B<sub>2</sub>CoFe (Amm2), uniaxially strained by +2% along [100], zero transverse strain
functional: DFT (PBE)
DOS near E<sub>F</sub> (about ±0.2 eV): 0.656 states/eV per atom
average Fermi velocity: 1.943 10⁵ m/s
spin polarisation near the Fermi level: -29.15 %
maximum spin magnetic moment on a single atom: 0.969 μ_B
ΔE vs. the undeformed cell: 4.221 meV per atom
applied uniaxial stress (σ > 0 for tension): 8.293 GPa

AgAl (Cmmm), at a pressure of 2.5 GPa
functional: DFT (r2SCAN)
longest Ag–neighbour distance in the first coordination sphere: 2.877 Å
relative change in volume ΔV/V<sub>0</sub>: -2.433 %

CaO<sub>9</sub>Ru<sub>3</sub>Sr<sub>2</sub> (Cmmm)
functional: DFT-LDA
formation enthalpy: -2.15 eV/atom

NiTa (Pm-3m), keeping the TaRu lattice
functional: DFT (PBEsol)
DOS near E<sub>F</sub> (about ±0.2 eV): 1.502 states/eV per atom
average Fermi velocity: 3.014 10⁵ m/s
elastic stiffness constant C<sub>11</sub>: 133.3 GPa
elastic stiffness constant C<sub>12</sub>: 155.8 GPa
elastic stiffness constant C<sub>44</sub>: 18.90 GPa
maximum spin magnetic moment on a single atom: 0.000 μ_B

ZnSe (zinc selenide), -3% biaxial strain parallel to (001)
functional: HSE06@PBE
theoretical min. direct gap: 2.403 eV
lab value: unstrained ZnSe (F-43m): band gap = 2.58 eV (298 K)

Gd<sub>3</sub>Ni<sub>4</sub>Sb<sub>4</sub>Y (P-43m), at a pressure of 12 GPa
functional: HSEsol
theoretical E<sub>g</sub>: 0.40 eV

AsGaP<sub>2</sub>S<sub>6</sub> (P2<sub>1</sub>), keeping the GaAsP<sub>2</sub>Se<sub>6</sub> lattice
functional: rev-vdW-DF2
theoretical min. direct gap: 1.140 eV

Fe12Pt3Pd (I4/mmm), -1% uniaxial strain along [001]
functional: DFT (PBEsol)
mean atomic volume: 12.3 Å3/atom

AsBiMg<sub>3</sub> (Cmme)
functional: AM05
remark: doubtful: it relaxed to a cell whose proportions differ from the given one's by over 8%
mean atomic volume: 26.5 Å3/atom

SrPbTi2O6 (Imm2), -1.5% uniaxial strain along [001]
functional: DFT (PBE)
cell length a: 5.635 Å
b: 7.875 Å
unit-cell parameter c: 5.634 Å
density: 6.463 g/cm^3
mean distance to the closest neighbouring atom: 2.022 Å
minimum first-shell distance around Pb: 2.510 Å

HfGeO<sub>4</sub> (hafnium germanate) (Pmmn)
functional: MACE-MPA-0 (machine-learned potential)
remark: doubtful: it relaxed to a cell whose proportions differ from the given one's by over 8%
minimum optical phonon frequency ω<sub>min</sub> at the Γ point (imaginary modes negative): -113.6 1/cm

HfN<sub>6</sub>Nb<sub>4</sub>Ta (Pm)
functional: DFT (r2SCAN)
mean atomic volume: 10.8 Å3/atom

Ga3AlN4 (P-43m), +0.5% uniaxial strain along [111]
functional: GFN1-xTB (tight binding)
mean atomic volume: 12.8 Å3/atom

Cd<sub>2</sub>SSe (Cm), Cm ordering, 56% unlike pairs
functional: DFT (PBEsol)
remark: doubtful: it includes the strain energy of another functional's geometry
energy per atom referenced to the Cm-ordered phase with 44% unlike pairs: -1.821 meV per atom

LuTaO<sub>4</sub> (lutetium tantalate) (P-4m2)
functional: SevenNet-l3i5+D3(BJ) (machine-learned potential)
mean atomic volume: 10.9 Å3/atom
lab value: LuTaO4 (P2/c): volume = 11.92 Å³/atom (diffraction)

MnO<sub>8</sub>Ru<sub>3</sub> (C2/m)
functional: PET-OMat-S (machine-learned potential)
minimum optical phonon frequency ω<sub>min</sub> at the Γ point (imaginary modes negative): 173.6 1/cm

Al<sub>2</sub>GaInO<sub>6</sub> (R3), uniaxially strained by +1.5% along [11-20]
functional: DFT (PBEsol)
remark: doubtful
hole effective mass (harmonic mean over directions): 1.642 mₑ

HgPb<sub>2</sub>S<sub>3</sub> (P-3m1)
functional: PET-MAD-S 1.6 (machine-learned potential)
elastic stiffness constant C<sub>11</sub>: 63.57 GPa
elastic stiffness constant C<sub>12</sub>: 70.19 GPa
elastic stiffness constant C<sub>13</sub>: 47.15 GPa
elastic stiffness constant C<sub>33</sub>: 87.74 GPa
elastic stiffness constant C<sub>44</sub>: -4.67 GPa

Na3As-type sodium antimonide
functional: hybrid DFT (HSE06)
theoretical E<sub>g</sub>: 1.08 eV
lab value: band gap = 1.1 eV (α)

Al<sub>2</sub>NbNi (I-4m2)
functional: DFT (PBE)
remark: without LO-TO splitting
maximum zone-center phonon frequency (no LO-TO splitting): 359 1/cm

B<sub>4</sub>In<sub>2</sub>N<sub>3</sub>P<sub>3</sub> (Cm)
functional: DFT (PBEsol)
formation enthalpy: -0.13 eV/atom

TaP (tantalum phosphide) (P6<sub>3</sub>/mmc)
functional: r2SCAN+rVV10
mean atomic volume: 15.6 Å3/atom

AuCsO (Cmcm)
functional: DFT (PBE)
mean atomic volume: 33.1 Å3/atom
lab value: AuCsO (I4/mmm): volume = 26.54 Å³/atom (diffraction)

O<sub>4</sub>SiSn (P2), uniaxially strained by -1% along [010]
functional: DFT (r2SCAN)
cell length a: 5.758 Å
b: 5.210 Å
unit-cell parameter c: 8.403 Å
density: 4.206 g/cm^3
mean distance to the closest neighbouring atom: 1.713 Å
minimum first-shell distance around Si: 1.616 Å